Simulation summary

At the PET-OMat-S (machine-learned potential) level, α-tin (Fd-3m, #227) shows a volume of 37 Å³/atom. Measurements on it find a volume of 34.19 Å³/atom (diffraction).
According to DFT-PBEsol, iridium (at 4 GPa) has a volume of 14 Å³/atom. As measured, Ir (Fm-3m) at ambient pressure has a volume of 14.15 Å³/atom (diffraction).
According to DFT-PBEsol, TiNbCo6 (P-6m2) (remark: without LO-TO splitting) has a highest zone-center phonon frequency of 308 cm-1.
According to r²SCAN+D4, ordered Cs0.5Li0.5F (P4/mmm, #123) (remark: doubtful: it includes the strain energy of another functional's geometry) has an energy of mixing from LiF and CsF in the Fm-3m structure of 553.7 meV/atom.
At the RPBE level, BAlN2 (P-4m2, #115) shows a volume of 8 Å³/atom.
At the DFT-PBE level, carbon (Fd-3m, #227) (+1.6% uniaxial strain along [001], other dimensions held) shows an energy relative to the unstrained cell of 4.745 meV/atom and a uniaxial stress, positive in tension of 16.52 GPa.
According to PET-OMat-S (machine-learned potential), CaCu2Sb2 (calcium copper antimonide) (P-3m1, #164) has a lowest optical phonon at the zone centre (negative if imaginary) of 37.26 cm⁻¹.
At the DFT-PBEsol level, ordered Ti0.5Hf0.5Si0.5Ge0.5 (Cmm2, #35) shows a density of states within about 0.2 eV of the Fermi level of 0.513 states/eV per atom, a mean Fermi velocity of 3.695 10⁵ m/s, a Drude plasma energy (mean over directions) of 4.379 eV and a resistivity times mean free path, ρλ (mean over directions) of 13.63 10⁻¹⁶ Ω m².
At the DFT-PBEsol level, gold shows an elastic Debye temperature of 146.4 K. In experiments on it, the Debye temperature is 165 K (compiled low-temperature limit).
According to DFT-r2SCAN, CuAu-ordered Ga0.5Al0.5As (+1.6% uniaxial strain along [001], other dimensions held) has a mean electron effective mass of 0.16 m_e.
According to DFT-PBEsol, Ga3P2As (I-4m2, #119) has a formation energy of -0.4 eV/atom.
According to GFN1-xTB (tight binding), ordered In0.25Al0.75As (P-43m, #215) has a volume of 23 Å³/atom.
At the CHGNet 0.3.0 (machine-learned potential) level, hexagonal niobium diboride shows a lowest optical phonon at the zone centre (negative if imaginary) of 121.0 cm⁻¹.
At the DFT-PBEsol level, 3R-CaGe2 (R-3m) shows an elastic Debye temperature of 351.8 K.
According to DFT-PBEsol, BaAlSiH (P3m1, #156) has a bulk modulus of 53 GPa.
According to DFT-PBE, yttrium monophosphide (Fm-3m, #225) (on the lattice of LaP) has a density of states within about 0.2 eV of the Fermi level of 0.069 states/eV per atom.